Simulation summary

crystal  space group  case  theory  remark  volume [Å³/atom]  experiment
K5LiSe3  P-62m  -  PBE  -  36.1  -
lanthanum arsenide  P6_3/mmc  wurtzite-type initial configuration  SevenNet-0 (machine-learned potential)  -  36.2  LaAs (Fm-3m): volume 29.09 Å³/atom (diffraction)
AgCuAl2  P-6m2  under biaxial strain of -0.5% in the (0001) plane  PET-MAD-S 1.6 (machine-learned potential)  -  14.9  -
CuBiH4  R-3m  -  PET-MAD-S 1.6 (machine-learned potential)  -  10.3  -
SrMg2N2  P4mm  -  AM05  -  16.5  -
CsGeI2Br  Pmmm  at 0.5 GPa  PBE  -  39.5  -
Ga4Br7  R-3m  -  r2SCAN  -  32.0  -
cubic aluminum antimonide  -  +1.5% strain applied along the [001] axis  SevenNet-0 (machine-learned potential)  -  30.4  unstrained AlSb (F-43m): volume 28.86 Å³/atom (diffraction)
Mn4SSeTe2  R3m  -  MACE-MPA-0 (machine-learned potential)  -  28.7  -
TaNb3C2N2  I4/mmm  -  PET-OMat-S (machine-learned potential)  -  11.2  -
Na2PbSn  P6_3/mmc  -  PBEsol  -  30.1  -
FePtNi6  Fm-3m  under biaxial strain of +2% in the (111) plane  EAM (force field)  -  11.4  -
GdCoNi4  Cmmm  +0.5% strain applied along the [100] axis  PBEsol  -  13.2  -
hexagonal yttrium orthoaluminate  -  -  MACE-MPA-0 (machine-learned potential)  -  12.1  volume 12.34 Å³/atom (diffraction)
A15 V3Sn  -  -  PBEsol  -  14.7  volume 15.39 Å³/atom (diffraction)
GaAl2  P-3m1  -1.5% strain applied along the [0001] axis  r2SCAN  -  16.3  -
Cd3MgSe3Te  P3m1  -  PBEsol  -  29.4  -
Pb2SnSe2Te  Immm  -  r2SCAN  -  30.4  -
TiYLu2O6  R32  -  PBEsol  -  13.2  -
InGaO3  R-3  -  PET-OMat-S (machine-learned potential)  -  11.6  InGaO3 (P63/mmc): volume 11.42 Å³/atom (diffraction)
manganese metal  Im-3m  -  revPBE  not the ground state  11.2  Mn (I-43m): volume 12.21 Å³/atom (298 K, diffraction)
face-centered cubic platinum  -  -  optB88-vdW  -  15.8  volume 15.08 Å³/atom (diffraction)
AuCu3-type YIn3  -  -  PBE  -  25.2  volume 24.33 Å³/atom (diffraction)
GaAlO3  Pm-3m  -  PBEsol  -  9.6  -